Computed values

WSi2 (Fddd)
functional: PBEsol
volume: 13.3 Å³ per atom
lab value: WSi2 (I4/mmm): volume 13.48 Å³/atom (diffraction)

CuAlSTe (Cc), +3% biaxial strain parallel to (001), zero out-of-plane strain
functional: r2SCAN
mean distance to the nearest neighbour: 2.417 Å
shortest distance from Te to its first shell of neighbours: 2.641 Å
longest distance from Te to its first shell of neighbours: 2.657 Å

AuAsTe4 (C2/m), +0.75% uniaxial strain along [100]
functional: HSE06
calculated band gap: 0.00 eV

In2GaAlSb4 (R3m)
functional: r2SCAN
density: 5.255 g/cm³
mean distance to the nearest neighbour: 2.709 Å
lattice constant a: 4.495 Å
lattice constant c: 44.06 Å
mean distance from the Sb site to its 4 nearest neighbours: 2.754 Å

Mn3Pt (P4mm)
functional: MACE-MPA-0 (machine-learned potential)
remark: not the ground state; doubtful
energy of formation: -0.20 eV per atom

BaSiSe3 (C2/m)
functional: PBEsol
lowest optical phonon at the zone centre (negative if imaginary): 33.72 cm⁻¹
mean electronic relative permittivity: 6.492
long-wavelength refractive index (mean over directions): 2.548

ScNiF6 (R-3), pressure: 6 GPa
functional: PBEsol
remark: doubtful; without LO-TO splitting
top optical phonon: 612 cm⁻¹

SbO2At (Cmcm)
functional: rVV10
density: 6.968 g/cm³
mean distance to the nearest neighbour: 2.379 Å
lattice constant a: 3.875 Å
lattice constant b: 21.64 Å
lattice constant c: 4.134 Å
mean distance from the Sb site to its 5 nearest neighbours: 2.081 Å

TaNb5Fe2 (I4/mmm)
functional: HSE06
net moment: 0.21 μB per atom

Al2CO (P-4m2)
functional: PBEsol
volume: 11.1 Å³ per atom

NaBaSeF (P4/nmm), fixed NaBaTeF cell
functional: HSE06
calculated band gap: 3.17 eV

Cs2TeN2 (R-3m)
functional: r2SCAN
volume: 36.2 Å³ per atom

Ag5InSb (P4/mmm)
functional: PET-OMat-S (machine-learned potential)
bulk modulus: 66 GPa

TiZn5 (P2/m)
functional: PET-OMat-S (machine-learned potential)
volume: 15.0 Å³ per atom

GaB3As3P (P3m1)
functional: HSE06
energy of formation: -0.06 eV per atom

PS2 (C2)
functional: rVV10
remark: without LO-TO splitting
top optical phonon: 468 cm⁻¹